Computed values

Formula & Symmetry & System & Theory & Remark & Theoretical energy gap [eV] & measured \\
\hline
trigonal NbLiO$_{3}$ & - & (11-20) slab, slab thickness = 7.8 Å & HSE06@PBE & - & 4.9 & bulk NbLiO3 (R3c): band gap = 4.0 eV (approximate) \\
CdI2-type MgI$_{2}$ & P-3m1 & - & LDA+SOC & - & 3.0 & - \\
Zr$_{3}$C$_{2}$N & P-31m & (10-10) slab, slab thickness = 14.6 Å & PBEsol & - & 0.0 & - \\
ordered Sc$_{0.5}$Al$_{0.5}$N & R3m & - & PBE & - & 3.0 & - \\
Sr2SeS & P4/mmm & (110) surface, 9.3 Å film & PBE+D3(BJ) & - & 2.5 & - \\
VWNb$_{2}$O$_{8}$ & Cmm2 & (010) slab, slab thickness = 6.8 Å & PBEsol & not the ground state & 0.0 & - \\
NbS$_{2}$Cl$_{2}$ & C2/m & freestanding sheet, 2-layer & HSE06@PBE & - & 2.4 & bulk NbS2Cl2 (C2/m): band gap = 1.89 eV (single crystal, 298 K, indirect, optical absorption) \\
Al$_{2}$In$_{2}$AuCo & R-3m & (11-20) slab, slab thickness = 8.4 Å & r²SCAN & - & 0.0 & - \\
ordered Ga$_{0.6}$Al$_{0.4}$P$_{0.4}$As$_{0.6}$ & Imm2 & (100) slab, slab thickness = 6.0 Å & HSE06@PBE & - & 1.0 & - \\
Cu$_{3}$In$_{2}$YO$_{6}$ & C2/m & - & PBE & - & 1.0 & - \\
Ta2NbN3 & Ima2 & (010) surface, 8.9 Å film & LDA & - & 0.0 & - \\
SnCu$_{3}$ & P6$_{3}$/mmc & (0001) slab, slab thickness = 8.5 Å & LDA (VWN) & - & 0.0 & bulk SnCu3 (Cmcm): band gap = 0 eV (metallic, no gap) \\